{"formula": "CuCrF6", "sg": "R-3", "xc": "r2SCAN+U", "elongation of the crystal's equilibrium form": 1.12, "equilibrium crystal shape (ECS) flatness": 1, "percentage area of the main crystallographic form in the equilibrium habit [%]": 96, "⟨γ⟩_Wulff [J m-2]": 0.42, "formation energy at a particle size of 5 nm [eV atom⁻¹]": -2.337, "sphericity of the equilibrium crystal shape": 0.82}
{"formula": "Y6CoBi2", "sg": "Imm2", "xc": "r2SCAN+rVV10", "max. atomic moment [μB]": 1.48, "spontaneous magnetization [T]": 0.18, "magnitude of the spin polarisation of the Fermi-level density of states [%]": 32, "ferromagnetic stabilization energy relative to the lowest competing magnetic order [meV per magnetic atom]": -19}
{"formula": "LiAlSe2", "sg": "Pna21", "case": "(011) surface", "xc": "r2SCAN meta-GGA", "surface energy per unit area [J m-2]": 0.54}
{"formula": "NaMo6Se8", "sg": "P1", "xc": "r2SCANh", "max. atomic moment [μB]": 0.28, "spontaneous magnetization [T]": 0.00}
{"formula": "TlVO3", "sg": "Pbcm", "xc": "evGW0", "computed band gap [eV]": 5.12}
{"formula": "ordered CuGa0.5Al0.5S2", "sg": "I-4", "xc": "derived from HSE06, and from the study of doping limits (r2SCAN, against HSE06's band edges)", "energy span from the hole-doping limit to the electron-doping limit [eV]": 1.85}
{"formula": "BaAg2GeTe4", "sg": "I222", "xc": "HSE06 hybrid DFT", "net magnetization [μ_B/atom]": 0.00}
{"formula": "Fe5Co3", "sg": "Im-3m", "case": "(110)-oriented surface", "xc": "r2SCAN meta-GGA", "oxygen adsorption energy calculated with the r²SCAN functional [eV]": -1.022}
{"formula": "Li4Sr3La5O12", "sg": "Pm", "xc": "r2SCAN+rVV10", "shear modulus [GPa]": 63, "E [GPa]": 160}
{"formula": "ordered Mg0.8Zn0.2Se", "sg": "Cmc2_1", "case": "(110)-oriented surface", "xc": "r2SCAN+rVV10", "surface energy per unit area [J m-2]": 0.57}
{"formula": "Ac2BiO2", "sg": "I4/mmm", "case": "(103)-oriented surface", "xc": "r2SCAN meta-GGA", "surface energy per unit area [J m-2]": 0.68}
{"formula": "HfGa2", "sg": "I41/amd", "case": "(116) surface", "xc": "r2SCAN meta-GGA", "remark": "on (116), with the saddle 0.39 eV below the gas", "activation barrier Ea for dissociative adsorption of H2O(g) calculated with the r2SCAN functional [eV]": 0.00}
{"formula": "Ba4AuSi3", "sg": "Pmm2", "xc": "r2SCAN meta-GGA", "mean atomic volume [Å3/atom]": 32.6}
{"formula": "SmMnSi2", "sg": "Cmcm", "xc": "r2SCAN meta-GGA", "heat of formation [eV atom⁻¹]": -0.66}
{"formula": "Zr7GeO16", "sg": "P1", "xc": "r2SCAN meta-GGA", "shear modulus [GPa]": 79, "E [GPa]": 207}
{"formula": "Mn3Al", "sg": "Fm-3m", "case": "(331)-oriented surface", "xc": "r2SCAN meta-GGA", "remark": "perhaps lowered by a distortion", "surface energy per unit area [J m-2]": 1.70}
{"formula": "AlB2-type TiB2", "sg": "P6/mmm", "xc": "r2SCAN meta-GGA", "shear modulus [GPa]": 268, "E [GPa]": 599, "lab value": "shear modulus 249 GPa (ceramic), Young's modulus 510 GPa (fibre, tensile)"}
{"formula": "SrAlSiN3", "sg": "P2_1", "xc": "HSE06+D3", "mean atomic volume [Å3/atom]": 11.8}
{"formula": "PbSbO2I", "sg": "I4mm", "xc": "HSE06+D3", "computed band gap [eV]": 2.23, "lab value": "PbSbO2I (alloy, I4/mmm): band gap 2.48 eV (UV/Vis diffuse reflectance)"}
{"formula": "Al31WO48", "sg": "R3", "xc": "r2SCAN meta-GGA", "ρ_calc [g cm⁻³]": 4.31, "formation energy ΔEcp relative to the most competing phases [meV/atom]": 43, "atomisation energy per atom [eV atom⁻¹]": 6.42}
{"formula": "skutterudite BaRu4Sb12", "case": "(100)-oriented surface", "xc": "r2SCAN meta-GGA", "surface energy per unit area [J m-2]": 0.87}
{"formula": "Sr7Ag8Sn(AsO4)8", "sg": "P1", "xc": "HSE06 hybrid DFT", "net magnetization [μ_B/atom]": 0.00}
{"formula": "LuZn15Ge16P32", "sg": "I-4", "xc": "r2SCAN meta-GGA", "net magnetization [μ_B/atom]": 0.00}
{"formula": "ordered NiGe0.25Si0.75", "sg": "P2_1/m", "case": "point defect N_i", "xc": "r2SCAN meta-GGA", "binding energy (BE) of one additional N atom [eV]": -1.55, "ΔV_rel(N_i) [Å3]": 9.1, "M_tot(host cell + one N atom) − M_tot(host cell) [μB]": 0.00}